Calculated properties

Li2ZnSnSe2S2 (P21) | r2SCAN | B_0: 38 GPa
Co8Al7 (P-3m1) | r2SCAN | B_0: 193 GPa
Ba3Ga2N4 (Pnna) | r2SCAN | B_0: 80 GPa
Sc6Ni3Zn2 (I4/mmm) | r2SCAN | B_0: 92 GPa
Pt2Bi3 (R-3c) | r2SCAN | B_0: 84 GPa
Lu2Bi2In2S9 (P21/m) | r²SCAN+rVV10 | B_0: 36 GPa
manganese mononitride (MnN) (C2) | r2SCAN | B_0: 181 GPa; vs measured: MnN (I4/mmm): bulk modulus = 173 GPa (powder, X-ray diffraction in a diamond anvil cell)
NiSn2 (Fm-3m) | r2SCAN | B_0: 94 GPa
Zn3WN4 (Pbca) | r2SCAN | B_0: 159 GPa
Sc4InN5 (R-3m) | r²SCAN+rVV10 | B_0: 212 GPa
germanium selenide (GeSe) (P213) | r2SCAN | B_0: 15 GPa; vs measured: GeSe (Pnma): bulk modulus = 37.9 GPa
Sc7O6N2 (Cmcm) | r2SCAN | B_0: 189 GPa
HoErOsB6 (Pbam) | LDA | B_0: 242 GPa
CsSc4Se6 (P2/m) | PBEsol | B_0: 36 GPa
La4Ir9B2 (P-3m1) | r²SCAN+rVV10 | B_0: 205 GPa
Fe12SiO4(PO4)7 (P1) | r²SCAN+U | B_0: 100 GPa
Ti3Al2Bi (P4/nmm) | r2SCAN | B_0: 53 GPa
RbBaZrNbO6 (R-3m) | r2SCAN | B_0: 173 GPa
CaNiAs (Pnma) | r2SCAN | B_0: 88 GPa
Ca7Mn8SbTe8O48 (P1) | r²SCAN+U | B_0: 115 GPa
TaSiAs (P4/nmm) | r2SCAN | B_0: 169 GPa
CaGdGaHfO6 (Pc) | r2SCAN | B_0: 186 GPa
Li3Mg2Be2Al3S10 (P21) | r2SCAN | B_0: 57 GPa
Ag2CdSnS4 (I-4) | r²SCAN+rVV10 | B_0: 60 GPa
Th5Sn2As4N4 (R-3m) | r²SCAN+rVV10 | B_0: 90 GPa
BeAl2Ge2O8 (I41/acd) | r2SCAN | B_0: 207 GPa
CuAu3Be4 (R3) | r2SCAN | B_0: 155 GPa
ScTiNb2C3N (P21/m) | r2SCAN | B_0: 270 GPa
In18RuMoReO36 (P3) | r2SCAN | B_0: 172 GPa
NaGa6Al2TaN10 (R3m) | r2SCAN | B_0: 167 GPa
KHgF3 (R3c) | r2SCAN | B_0: 48 GPa
Ti3Hg2B4 (P-3m1) | r²SCAN+rVV10 | B_0: 164 GPa